HISS predicts that Mn2FePtNi8 (Cm) (-1.6% biaxial strain in the (100) plane) has a net spin moment of 1.43 μ_B/atom. revTPSS predicts that ScP (P63/mmc) has a formation enthalpy of -1.46 eV/atom. Measurements on ScP (Fm-3m) find a formation enthalpy of -343 kJ/mol (298 K, Knudsen effusion at 1767-2209 K). HSE06 predicts that beta-TaNO (+0.75% shear deformation between [001] and [010]) has a calculated E_g^dir of 3.391 eV, an elastic strain energy of 0.224 meV atom⁻¹ and a shear component of the stress tensor of 0.901 GPa. Experimentally, unstrained TaNO (P21/c) has a smallest direct gap of 2.67 eV (powder, optical). PBEsol predicts that Cd2Sn2S3Se (R-3m, no. 166) (lattice fixed to that of Pb2Sn2S3Se) (remark: doubtful: the gap is so narrow that the bands may be inverted) has a directionally averaged hole effective mass (harmonic mean) of 0.388 m₀. r2SCAN predicts that pavonite (AgBi3S5) (+1.5% (100) biaxial strain) has an atomic volume of 25.4 Å³/atom. In experiments on unstrained AgBi3S5 (C2/m), the volume is 24.46 Å³/atom (diffraction). DD-RSH-CAM gives barium manganese oxide (BaMn2O8) (P-3m1, no. 164) a calculated E_g^dir of 4.908 eV. r2SCAN+rVV10 gives tungsten hafnium telluride (WHfTe4) (Cm, no. 8) a mean bond length between the Hf site and its 8 nearest neighbours of 2.933 angstrom. HSE12s gives vanadium chromium gallium oxide (V2CrGaO6) (R3, no. 146) a net spin moment of 0.10 μ_B/atom. r2SCAN+rVV10 gives the Nb-Ir-Rh compound Nb4Ir3Rh (Pmmm, no. 47) a mean density of states in a window of roughly ±0.2 eV centred on E_F of 0.774 states/eV per atom. SevenNet-l3i5 (machine-learned potential) predicts that silver manganese telluride (AgMnTe2) (R3m, no. 160) (remark: not the ground state) has a lowest ω_opt(Γ) (< 0 if imaginary) of 51.55 cm-1. r2SCAN+SOC gives the Sr-Cu-Al compound Sr2Cu2Al (R-3m, no. 166) (-2.4% (0001) biaxial strain) a mean density of states in a window of roughly ±0.2 eV centred on E_F of 0.633 states/eV per atom and a mean in-plane stress σ_∥ (positive = tensile) of -2.916 GPa. HSE06 predicts that Zn4SSe3 (Pmm2, no. 25) has an atomic volume of 22.3 Å³/atom. LDA gives the Ni-Au-Pd-In compound NiAuPd3In (P-6m2, no. 187) a mean density of states in a window of roughly ±0.2 eV centred on E_F of 0.517 states/eV per atom. PET-OMat-S (machine-learned potential) gives zinc gold antimonide (ZnAuSb) (P63mc, no. 186) (+3% (0001) biaxial strain) an elastic strain energy of 8.986 meV atom⁻¹ and a mean in-plane stress σ_∥ (positive = tensile) of 1.568 GPa. HISS gives niobium carbide (NbC) (Immm, no. 71) an atomic volume of 10.9 Å³/atom. Measurements on NbC (Fm-3m) find a volume of 11.16 Å³/atom (diffraction). MACE-MPA-0 (machine-learned potential) predicts that CsB3S5 (P1, no. 1) (+3% uniaxial strain parallel to [100]) has an elastic strain energy of 3.175 meV atom⁻¹ and a σ (uniaxial, tension positive) of 1.370 GPa.